First-principles data

compound & space group & case & functional & remark & result & lab value \\
\hline
Sr2MgZn & R3m & (11-20) surface, 4.7 Å film & v2-sregTM & - & work function φ 2.78 eV & - \\
intermetallic Rh3Ni & Pmmm, No. 47 & (110) face, d_slab = 8.6 Å & hybrid DFT (HSE06) & doubtful: it includes the strain energy of another functional's geometry & surface energy γ 2.15 J m⁻² & - \\
Ti3NbC2N2 & Cmmm, No. 65 & neutral vacant titanium site (Va_Ti) (next to 2 C and 4 N), 32-site supercell, all Δμ = 0 relative to the elemental phases & DFT (PBEsol) & - & formation enthalpy 4.51 eV & - \\
TaMo5 & C2/m & - & DFT (r2SCAN) & - & Debye temperature from elastic constants 427.4 K & - \\
Sc4ZrO (scandium zirconium oxide) & P-1, No. 2 & neutral vacant scandium site (Va_Sc) (14-fold site), 36-site supercell & hybrid DFT (HSE06) & - & electronic density of states near the Fermi level (within about 0.4 eV) 0.753 states/eV per atom & - \\
TiNb2C & P63/mmc & - & DFT (r2SCAN) & - & mean atomic volume 15.1 A^3/atom & - \\
monoclinic zirconium oxide & P21/c, No. 14 & - & hybrid DFT (HSE06) & - & cell parameter a 5.152 Å; lattice parameter b 5.202 Å; cell length c 5.323 Å & a = 5.148, b = 5.203, c = 5.316 Å (on the paper's own axes) \\
LaAuO3 & P21/m & (100) surface, 7.6 Å film & DFT (PBEsol) & - & surface energy γ 0.62 J m⁻² & - \\
Zn2GeO4 (zinc orthogermanate) & I-42d, No. 122 & - & DFT (PBEsol) & - & computed energy gap 1.89 eV & Zn2GeO4 (R-3): band gap = 4.4 eV (powder, diffuse reflectance) \\
intermetallic Nb3Pd & Pm-3n, No. 223 & neutral vacant niobium site (Va_Nb), 32-atom supercell, Nb-rich conditions & PET-OMAD-S (machine-learned potential) & - & formation enthalpy 2.46 eV & - \\
CdZnO2 & P3m1 & - & DFT-LDA & - & formation energy -1.32 eV per atom & - \\
Hf2Nb4C3 (hafnium niobium carbide) & C2/m, No. 12 & - & PET-OMat-S (machine-learned potential) & - & mean atomic volume 14.9 A^3/atom & - \\
MgTbNi & Cmcm & (001) surface, 9.9 Å film & DFT (PBEsol) & - & magnetic moment per atom 2.01 μB/atom & - \\
Ga4TeSeS2 & - & neutral vacant gallium site (Va_Ga) (next to 1 Ga, 2 S and 1 Te) in a sheet, 32-site supercell & DFT (PBEsol) & - & thickness between the outermost atoms 5.220 Å; mean outward NN displacement Δr around the defect -0.313 Å; largest atomic shift in the host crystal 1.556 Å & - \\
intermetallic La3Fe2Sn7 & P2/m, No. 10 & barium dopant on a lanthanum site (Ba_La) (next to 4 Fe and 10 Sn), 1 out of 6 & DFT (r2SCAN) & - & electronic density of states near the Fermi level (within about 0.4 eV) 0.557 states/eV per atom; near-E_F spin polarization -33.22 %; net magnetic moment of the simulation cell (spin only) 8.389 μB; maximum local spin moment 2.271 μB & - \\
In2Te5 (diindium pentatelluride) & C2/m, No. 12 & ultrathin sheet, 1-layer slab & r2SCAN+D3(BJ) & - & VBM depth below vacuum 5.21 eV & - \\